Computed values

We ran DFT (PBEsol) on InGaPAs in Pmm2, #25 and found that its GH is 36.44 GPa, its VRH Young's modulus is 92.66 GPa, its VRH Poisson's ratio is 0.271, its calculated Vickers hardness (empirical relation) is 5.503 GPa and its polycrystalline longitudinal elastic wave velocity vl is 4.803 km s⁻¹.
When PbBe₃O₄ in P6̄2c, #190 is calculated with DFT (PBEsol), the calculated electronic band gap is 3.3 eV.
We ran DFT-LDA on NaAg₂PS₄ in P4̄2c, #112 and found that its volume is 21 Å³ per atom.
When W₂Mo₅ in C2/m, #12 is calculated with DFT (PBEsol), the volume is 15 Å³ per atom.
When PtPd3Ni2Si3 in Amm2 (+1% uniaxial strain along [001]) is calculated with PET-OMAD-S (machine-learned potential), the volume is 13 Å³ per atom.
When Cu₄GeP₁₀ in R3m, #160 is calculated with DFT (PBEsol), the mass per unit volume is 4.232 g/cm³, the average nearest-neighbor distance is 2.221 Å, the a-axis lattice constant is 7.035 Å, the unit-cell edge length c is 17.48 Å and the mean Ge-site bond distance (CN = 6) is 2.600 Å.
We ran DFT (PBE) on DyMn₂CoGe₂ in P6/mmm, #191 and found that its formation energy from the elements is -0.3 eV/atom.
When Al₅In₃P₂As₂Sb₄ in Cm, #8 (+1.6% biaxial strain in the (010) plane, other dimensions held) is calculated with DFT (PBEsol), the calculated electronic band gap is 0.3 eV.
We ran DFT-LDA on CoNi₂B₃ in C2/m, #12 (remark: doubtful: it includes the strain energy of another functional's geometry) and found that its formation energy from the elements is -0.4 eV/atom.
We ran WC on ScInN₂ in P4/mmm, #123 (+3% uniaxial strain along [001]) and found that its calculated electronic band gap is 0.4 eV.
We ran SevenNet-l3i5 (machine-learned potential) on Ga2CO in P-6m2 and found that its incompressibility is 166 GPa.
We ran DFT (PBE) on ZrCuAl₂ in P4/nmm, #129 and found that its near-Fermi-level density of states (DOS, window half-width ≈ 0.2 eV) is 0.427 states/eV per atom, its GH is 61.20 GPa, its VRH Young's modulus is 153.0 GPa, its single-crystal elastic constant C11 is 182.3 GPa, its single-crystal elastic constant C12 is 70.40 GPa and its single-crystal elastic constant C13 is 65.43 GPa.
We ran SevenNet-l3i5+D3(BJ) (machine-learned potential) on monoclinic HfO₂ and found that its volume is 11 Å³ per atom. Experimentally, it has a volume of 11.53 Å³/atom (diffraction).
We ran PBE+D3(BJ) on HfSSe in P3m1 (+1.5% uniaxial strain along [1-100]) (remark: without LO-TO splitting) and found that its top zone-centre optical mode is 300 cm-1.
When W3ReS4Se4 in P3m1 (at 4 GPa) is calculated with PBE+D3(BJ), the a-axis lattice constant is 3.165 Å, the unit-cell edge length c is 24.03 Å, the mass per unit volume is 9.418 g/cm³, the average nearest-neighbor distance is 2.444 Å and the mean W-site bond distance (CN = 6) is 2.457 Å.
When Sn₃Si in R3m, #160 is calculated with DFT (PBEsol), the formation energy from the elements is 0.1 eV/atom.